* Si2GeSn (R3m), [0001] axis strained uniaxially by -1%: GFN1-xTB (tight binding) volume per atom 24.5 Å^3/atom
* Te2SeO9 (P-3m1), at the lattice parameters of Te2MoO9: GGA-PBE (remark: doubtful) DOS within ~0.4 eV of EF 0.397 states/eV per atom
* Ti2SrBa3O8 (Amm2), at the lattice parameters of Ba3SrZr2O8: r²SCAN hole effective mass (harmonic mean over directions) 2.405 mₑ
* Hf3CaSr2O9 (P4/mmm): GGA-PBEsol conduction-band effective mass 0.47 mₑ
* Ni5Pt (Cmmm), [001] axis strained uniaxially by -2%: MACE-MPA-0 (machine-learned potential) strain energy per atom 2.303 meV per atom, uniaxial stress σ (positive in tension) -3.058 GPa
* Mo7WN8 (P3m1): LAK DOS within ~0.4 eV of EF 0.372 states/eV per atom
* RbCs5Br6 (P-3m1): GGA-PBEsol (remark: without LO-TO splitting) highest Γ-point phonon frequency 107 cm⁻¹
* Al2GaPAs2 (P3m1): GW (G0W0@PBE) calculated band gap Eg 1.83 eV
* CdInGe (F-43m): GGA-PBE volume per atom 26.1 Å^3/atom
* spinel Ga2CuO4: GGA-PBEsol DOS within ~0.4 eV of EF 0.459 states/eV per atom, degree of spin polarisation around EF -74.25 %, largest local magnetic moment (spin contribution) 0.617 μB
* WMnO4 (P2/c), ferromagnetic order: LDA (VWN)+U largest local magnetic moment (spin contribution) 4.301 μB; vs experiment: WMnO4 (P2/c): ordered moment 4.6 μB (for Mn, at a low temperature, by neutron powder diffraction, on a polycrystal)
* dhcp La (P63/mmc): revTPSS (remark: doubtful) avg. Fermi velocity vF 2.516 10⁵ m/s